| Compound | Space group | Theory | Volume [Å³ per atom] | experiment |
|---|---|---|---|---|
| WMo2O6 | P321 | r²SCAN+U | 11.8 | - |
| NdBN2 | P21 | r²SCAN+rVV10 | 12.4 | - |
| GeS2 | Ibam | HSE06+D3 | 24.7 | GeS2 (I-42d): volume = 22.88 Å³/atom (diffraction) |
| B2P2O7F2 | P-1 | r²SCAN | 10.7 | - |
| Lu10Bi2Pt2Sn7Ge3O42 | P-3m1 | r²SCAN | 12.1 | - |
| InGeSe | R-3m | r²SCAN | 28.2 | - |
| ordered Ga0.25Al0.75As | P63mc | r²SCAN | 22.9 | - |
| PbNb2O6 | R3m | r²SCAN | 14.1 | - |
| CaPrMgFeO6 | P21 | r²SCAN | 11.1 | - |
| Li3BC2 | C2/m | vdW-DF-cx | 9.7 | - |
| HfMnB4 | Cmmm | r²SCAN | 8.8 | - |
| Li5MgZnAs3 | Cm | r²SCAN | 17.0 | - |
| CrHfSbO6 | Pnc2 | r²SCAN+U | 11.2 | - |
| HgCd2ZnSe4 | I-42m | r²SCAN+rVV10 | 26.9 | - |
| Hg2SiP2S | I-4m2 | r²SCAN | 22.7 | - |
| stannite Cu2ZnSiTe4 | I-42m | r²SCAN | 26.6 | - |
| Nb6PtPb | F4132 | r²SCAN | 18.2 | - |
| V2Mn5Co2Ga3 | Immm | r²SCAN | 12.9 | - |
| LiSc3S4 | R-3m | r²SCAN+rVV10 | 17.6 | - |
| HgZn2Sb3 | P21/c | r²SCAN | 27.5 | - |
| MgZnTe2 | I-42d | r²SCAN+rVV10 | 30.7 | - |
| NaSiB6 | Cmce | r²SCAN | 9.3 | - |
| Cd2SiTe4 | Pc | r²SCAN+rVV10 | 32.4 | - |
| Ga16W2O24Se3S | Pm | HSE06+D3 | 11.6 | - |
| YScH2O2 | P-4m2 | r²SCAN | 11.0 | - |
| Y6SbS6 | R-3 | r²SCAN | 24.2 | - |
| Li6Hf2Zr5TiNi8In6Pb2 | Cm | HSE06 | 17.6 | - |
| Na3SnBi2 | P4/mmm | r²SCAN+rVV10 | 27.0 | - |
| Ca2Ag6B | Fm-3m | PBEsol | 18.3 | - |
| Bi2MnTiO6 | P21 | r²SCAN | 14.4 | - |
| BeCo2O4 | Pnma | r²SCAN | 8.1 | - |
| BaSn2Te2Se | I4/mmm | r²SCAN+rVV10 | 33.5 | - |